DFT results

Q: What does r2SCAN+D3(BJ) give for W₂MoSe₃STe₂ (#1) (Cm ordered phase, 17% dissimilar pairs)?
A: The volume is 22.0 Å³/atom.

In the lab, unstrained C11H17NO3 (P1) shows a volume of 8.79 Å³/atom (150 K, diffraction).
Q: What does rVV10 give for C11H17NO3 (P1) (-0.75% uniaxial strain along [001])?
A: The volume is 8.3 Å³/atom.

Task: estimate the DFT (r2SCAN) result for Y₆Ir₃CoNi₂Zn₃ (#44) ([001] axis strained uniaxially by -1.5%).
Answer: volume 19.1 Å³/atom

Q: What does GFN1-xTB (tight binding) give for GeSi₈C (#160) ([11-20] axis strained uniaxially by -4.5%) (remark: doubtful: this method may have relaxed the cell to another structure than the given one)?
A: The volume is 20.2 Å³/atom.

As measured, Cs2RbBiF6 (Fm-3m) has a volume of 22.96 Å³/atom (diffraction).
Task: estimate the hybrid DFT (HSE06) result for Cs₂RbBiF₆ (#225).
Answer: volume 24.2 Å³/atom

Task: estimate the hybrid DFT (HSE06) result for Rh₂NiCuAl₄ (#38).
Answer: volume 12.8 Å³/atom

Task: estimate the hybrid DFT (HSE06) result for Ag₃ClI₂ (#44).
Answer: volume 33.1 Å³/atom

Task: estimate the DFT-PBEsol result for Nb8Mo6FeNi (Fmmm) (at 3 GPa).
Answer: volume 15.5 Å³/atom

When unstrained SrSiO3 (C2/c) is measured, the volume is 14.92 Å³/atom (293 K, diffraction).
Q: What does DFT (LDA) give for SrSiO₃ (#221) (under biaxial strain of -0.5% in the (001) plane)?
A: The volume is 9.5 Å³/atom.

Task: estimate the BEEF-vdW result for Sc₅Bi₄S (#139).
Answer: volume 26.1 Å³/atom

Task: estimate the r2SCAN-L result for CsTlTaCl₆ (#156) (under biaxial strain of -3% in the (0001) plane).
Answer: volume 27.2 Å³/atom

In the lab, CClN (Pmmn) at ambient pressure shows a volume of 21.63 Å³/atom (diffraction).
Q: What does PET-OMat-S+D3(BJ) (machine-learned potential) give for CClN (#59) (at p = 1.5 GPa)?
A: The volume is 17.7 Å³/atom.

Task: estimate the DFT (r2SCAN) result for ZrTiVN₃ (#164) (P-3m1 ordered phase, 0% dissimilar pairs).
Answer: volume 10.1 Å³/atom

Task: estimate the DFT (r2SCAN) result for Sc₂Sn (#129).
Answer: volume 23.9 Å³/atom

Q: What does hybrid DFT (HSE06) give for MgCdS₂ (#156)?
A: The volume is 24.1 Å³/atom.

Q: What does DFT (r2SCAN) give for K₂TaNbO₆ (#8) ([001] axis strained uniaxially by +2%)?
A: The volume is 12.9 Å³/atom.